DFT results

Within HSE06, the (11-20) surface plane of trigonal RbGeSbBr₆ (No. 149) (7.2 Å thin film) is found to have a computed band gap of 3.4 eV. The (100) surface plane of tetragonal CuZn₂Al intermetallic (No. 139) (7.5 Å thin film) was studied in HSE06, where its computed band gap equals 0.0 eV. Within PBEsol, the (100) surface plane of tetragonal Sr₂Pd₄As₃ (strontium palladium arsenide) (No. 119) (4.3 Å thin film) is found to have a computed band gap of 0.0 eV. The (110) surface of CsAuC2 (P4/mmm) (13.4 Å film) was studied in HSE06, where its computed band gap equals 2.7 eV. Within HSE06, the (010) surface of RbInP (C2/m) (8.3 Å film) is found to have a computed band gap of 1.1 eV. Within HSE06, orthorhombic Ti₃NbCo₄Cu₂ intermetallic (No. 38) is found to have a computed band gap of 0.0 eV. Within HSE03, the (110) surface plane of cubic CoPtZn₂ intermetallic (No. 225) (10.4 Å thin film) is found to have a computed band gap of 0.0 eV. The (001) surface plane of scheelite scandium vanadate (5.3 Å thin film) was studied in PBEsol+U, where its computed band gap equals 3.1 eV. In the lab, bulk ScVO4 (I41/amd) shows an optical gap of 3.49 eV (77 K, lowest band of the luminescence excitation spectrum). tetragonal Li₂InGaS₄ (lithium indium gallium sulfide) (No. 82) was studied in PBEsol, where its computed band gap equals 2.5 eV. Within HSE12, the (110) surface plane of orthorhombic SrSnS₂ (strontium tin sulfide) (No. 31) (11.7 Å thin film) is found to have a computed band gap of 1.1 eV. monoclinic Zr₃Pt₂Ni intermetallic (No. 11) was studied in r²SCAN, where its computed band gap equals 0.0 eV. Within r2SCAN+D3(BJ)-ATM+SOC, TaCu5 (P4/mmm) is found to have a computed band gap of 0.0 eV.